Co3MnTe4 (P-43m) by r²SCAN -> vibrational free energy F_vib at T = 50 K 24 meV atom⁻¹, vibrational free energy F_vib at T = 100 K 18 meV atom⁻¹, vibrational free energy F_vib at T = 200 K -6 meV atom⁻¹, vibrational free energy F_vib at T = 298 K -42 meV atom⁻¹, vibrational free energy F_vib at T = 600 K -196 meV atom⁻¹, vibrational free energy F_vib at T = 1000 K -460 meV atom⁻¹
Li5TaO5 (C2/c, no. 15), mobile electrons by r2SCAN + spin-orbit coupling -> maximum power factor divided by relaxation time at 300 K 3.6 ×10¹⁰ W/(m K² s), maximum power factor divided by relaxation time at 600 K 9.7 ×10¹⁰ W/(m K² s), maximum power factor divided by relaxation time at 900 K 17 ×10¹⁰ W/(m K² s)
LaLuO3 (lanthanum lutetium oxide) (R-3c, no. 167) by r²SCAN -> formation energy from the elements -3.7 eV atom⁻¹
CuNbS3 (Pnma), electrons by HSE06 + spin-orbit coupling -> S (600 K, doping 1e+18 cm⁻³) -716 μV/K, S (600 K, doping 1e+19 cm⁻³) -519 μV/K, S (600 K, doping 1e+20 cm⁻³) -321 μV/K, S (600 K, doping 1e+21 cm⁻³) -131 μV/K
RhSnS (P21/c), electrons by HSE06 + spin-orbit coupling -> maximum power factor divided by relaxation time at 300 K 15 ×10¹⁰ W/(m K² s), maximum power factor divided by relaxation time at 600 K 39 ×10¹⁰ W/(m K² s), maximum power factor divided by relaxation time at 900 K 57 ×10¹⁰ W/(m K² s)
vysotskite (PdS) (P42/m) by r²SCAN -> mean vibrational frequency 234 cm⁻¹, Debye temperature θ_D from the average phonon frequency 449 K, largest frequency gap in the phonon band structure 91 cm⁻¹, vibrational energy at 0 K 43.5 meV atom⁻¹, c_V(298 K) 0.318 kJ/(kg K)
Cu2GaAlTe4 (I-42m, no. 121), at 300 K by r2SCAN+rVV10 -> median mean free path of heat carriers 200 nm, v_median of heat-carrying phonons 2.0 km/s, median heat-carrier lifetime 97 ps
BiScS3 (R3c, no. 161) by r²SCAN -> rms vibrational amplitude of bismuth along a single axis at T = 298 K 0.111 Å, rms vibrational amplitude of scandium along a single axis at T = 298 K 0.097 Å, rms vibrational amplitude of sulfur along a single axis at T = 298 K 0.104 Å
P (phosphorus) (P-3m1, no. 164) by r2SCAN+rVV10 (remark: without LO-TO splitting) -> top zone-centre optical mode 545 cm⁻¹ [measured: P (orthorhombic A17 black phosphorus, Cmce): highest zone-centre phonon = 467 cm⁻¹ (Raman)]
CaZn2WN4 (Pmn21, no. 31) by r²SCAN -> Ca a-axis RMS displacement at 298 K 0.076 Å, u_rms(Ca) along b at 298 K 0.104 Å, root-mean-square displacement of calcium along the c axis at 298 K 0.104 Å, Zn a-axis RMS displacement at 298 K 0.084 Å, u_rms(Zn) along b at 298 K 0.083 Å, root-mean-square displacement of zinc along the c axis at 298 K 0.083 Å
YWN3 (Ama2, no. 40), p-type carriers by r2SCAN + spin-orbit coupling -> S (600 K, doping 1e+18 cm⁻³) 753 μV/K, S (600 K, doping 1e+19 cm⁻³) 555 μV/K, S (600 K, doping 1e+20 cm⁻³) 357 μV/K, S (600 K, doping 1e+21 cm⁻³) 163 μV/K
Ho3CuSiS7 (P63, no. 173) by r²SCAN -> c_V(298 K) 0.329 kJ/(kg K)